According to GW (G0W0 from PBE), trigonal ordered Sc0.5Ga0.5N (P3m1) (lattice parameters set to ScAlN2 values) has a computed band gap of 3.2 eV. According to hybrid DFT (HSE06), rhombohedral Li2HfTeO6 (R3) has a computed band gap of 5.0 eV. In the lab, it shows a band gap of 3.98 eV (powder). According to hybrid DFT (HSE06), SiSSe (P3m1) has a computed band gap of 1.3 eV. According to DFT (r2SCAN), trigonal Si2CGe (P3m1) ([0001] axis strained uniaxially by -3.6%) has a computed band gap of 0.0 eV. At the HSE06@PBE level, tetragonal ZrO2 (P4_2/nmc) (under 2.5 GPa pressure) shows a computed band gap of 6.1 eV. Experiment gives ZrO2 (tetragonal, P42/nmc) at ambient pressure a band gap of 5.8 eV. According to DFT-PBEsol, tetragonal PdAgCu2 (P4/mmm) ((001) plane strained biaxially by +1.5%, remaining dimensions unchanged) has a computed band gap of 0.0 eV. According to HSE06@PBE, GaBAs2 (P-4m2) has a computed band gap of 1.1 eV. At the DFT-PBE level, monoclinic CoNiSi4 (C2/m) ([100] axis strained uniaxially by -3.6%) shows a computed band gap of 0.0 eV. At the DFT (LDA) level, LaYAl2O6 (R32) shows a computed band gap of 4.6 eV. At the HSE06@PBE level, glaserite-type K1.5Na0.5SeO4 ([1-100] axis strained uniaxially by -3%) shows a computed band gap of 6.0 eV. At the DFT-PBE level, tetragonal SrMoO4 ([001] axis strained uniaxially by +2%) shows a computed band gap of 3.7 eV. According to DFT-PBEsol, trigonal AgSn (P3m1) has a computed band gap of 0.0 eV. According to SCAN, SnSi9C2 (Cm) (-3% uniaxial strain along [010]) has a computed band gap of 0.0 eV. According to HSE06+D3(BJ), 2H-CuGaO2 has a computed band gap of 2.2 eV. In experiments on CuGaO2 (delafossite), the optical gap is 3.6 eV (direct absorption edge). According to GW (G0W0 from PBE), trigonal ordered Sc0.5Al0.5N (P3m1) (lattice parameters set to GaAlN2 values) has a computed band gap of 4.3 eV. According to HSE06@PBE, zinc-blende BN has a computed band gap of 5.9 eV. In experiments on BN (F-43m), the band gap is 6.4 eV (cubic).